When Cr2Se3 (chromium selenide) in R-3 is calculated with PET-OMat-S (machine-learned potential), the volume is 20.6 Å³/atom. Experimentally, it has a volume of 19.49 Å³/atom (diffraction).
When ScAl3C3 (scandium aluminum carbide) in P6_3/mmc is calculated with PET-MAD-S 1.6 (machine-learned potential), the volume is 11.6 Å³/atom. When it is measured, the volume is 11.68 Å³/atom (diffraction).
When Co2ZrSi2 (cobalt zirconium silicide) in I4/mmm (uniaxially strained by +1.5% along [001]) is calculated with PBEsol, the volume is 13.3 Å³/atom.
When Pt6Au5Zn intermetallic in P-6m2 is calculated with PBEsol, the volume is 15.7 Å³/atom.
When ScH2F in P4/mmm is calculated with PW91, the volume is 15.3 Å³/atom.
When CdZn2O3 in I-4m2 is calculated with MACE-MPA-0 (machine-learned potential), the volume is 13.8 Å³/atom.
When GeSi9 in R3m (+1.5% biaxial strain in the (0001) plane) is calculated with Tersoff (force field), the volume is 20.7 Å³/atom.
When HfWVC2 (hafnium tungsten vanadium carbide) in R3m is calculated with PBEsol, the volume is 11.8 Å³/atom.
When cubic MoC in Fm-3m is calculated with SevenNet-0 (machine-learned potential), the volume is 10.5 Å³/atom.
When CdCl2 in Fm-3m is calculated with LDA, the volume is 21.2 Å³/atom. Experiment gives CdCl2 (R-3m) a volume of 24.94 Å³/atom (diffraction).
We ran GFN1-xTB (tight binding) on BC8 Ge (P = 2.5 GPa) and found that its volume is 21.8 Å³/atom. In experiments on Ge (Fd-3m) at ambient pressure, the volume is 22.63 Å³/atom (diffraction).
When ordered In0.75Al0.25N in R3m (-2% equibiaxial strain in (10-10)) is calculated with SevenNet-0 (machine-learned potential), the volume is 14.4 Å³/atom.